With DFT-HSE06, we obtain for Pt2CuAgGa4 (#6) a volume per atom of 16 Å^3/atom.
With DFT-r2SCAN, we obtain for Fe6PtPdNi2 (#99) a volume per atom of 12 Å^3/atom.
With PET-OMat-S (machine-learned potential), we obtain for cubic LaCuO3 a volume per atom of 12 Å^3/atom. Experiment gives LaCuO3 (P4/mmm) a volume of 11.59 Å³/atom (diffraction).
Calculations on Mn6FeGaO2 (Fm-3m) with DFT-PBEsol yield a volume per atom of 11 Å^3/atom.
Calculations on SnTiVN4 (#36) with DFT-r2SCAN yield a volume per atom of 10 Å^3/atom.
Calculations on BaLaFeSnO6 (#7) with CAM-B3LYP (remark: not the ground state) yield a volume per atom of 13 Å^3/atom.
With SevenNet-0 (machine-learned potential), we obtain for Ba2ZrS2Te2 (#139) (-1.5% uniaxial strain parallel to [001]) a volume per atom of 32 Å^3/atom.
With DFT-r2SCAN, we obtain for GdAu2Pb (Fm-3m) a volume per atom of 23 Å^3/atom.
Calculations on MgLi2SnS4 (#121) with WC yield a volume per atom of 22 Å^3/atom.
With DFT-r2SCAN, we obtain for GeSi2 (#164) ((0001) biaxial strain, ε = +2.4%) a volume per atom of 22 Å^3/atom.
Calculations on C8H2F4O4 (#12) with rVV10 yield a volume per atom of 12 Å^3/atom.
Calculations on B8 BaO (at p = 16 GPa) with PET-OMAD-S (machine-learned potential) yield a volume per atom of 17 Å^3/atom.
With HSE06+D3, we obtain for C7H4Br2O (P21/m) (+3% biaxial strain in the (010) plane) a volume per atom of 14 Å^3/atom. As measured, unstrained C7H4Br2O (P21/m) has a volume of 12.96 Å³/atom (123 K, diffraction).
Calculations on BaPb2Nb2O8 (#160) with DFT-r2SCAN yield a volume per atom of 17 Å^3/atom.
With DFT-HSE06, we obtain for beta-BeO ((100) biaxial strain, ε = +1%) a volume per atom of 7 Å^3/atom. When unstrained BeO (P42/mnm) is measured, the volume is 6.97 Å³/atom (diffraction).
With PET-OMat-S (machine-learned potential), we obtain for BeMg2SeTe2 (#44) a volume per atom of 28 Å^3/atom.
With BEEF-vdW, we obtain for Pd4Ni (#166) (AFM, alternating (0001) planes) a volume per atom of 15 Å^3/atom.
Calculations on TiTaRh5Pt (#25) with DFT-HSE06 yield a volume per atom of 14 Å^3/atom.
With PET-OMat-S (machine-learned potential), we obtain for PbGeP2 (#122) a volume per atom of 25 Å^3/atom.
With DFT-PBEsol, we obtain for SnPtS4 (#115) a volume per atom of 22 Å^3/atom.
With SevenNet-l3i5 (machine-learned potential), we obtain for BiNiO3 (#74) (remark: doubtful: it relaxed to a cell whose proportions differ from the given one's by over 8%) a volume per atom of 12 Å^3/atom.
With MACE-MPA-0 (machine-learned potential), we obtain for IrCo2Cu2Al5 (#12) a volume per atom of 14 Å^3/atom.
With r²SCAN+D4+SOC, we obtain for Rb2SrCdP2 (#115) a volume per atom of 31 Å^3/atom.
Calculations on C10H16N2O2 (P-1) (at 1.5 GPa) with vdW-DF-cx yield a volume per atom of 7 Å^3/atom. In the lab, C10H16N2O2 (P-1) at ambient pressure shows a volume of 8.25 Å³/atom (150 K, diffraction).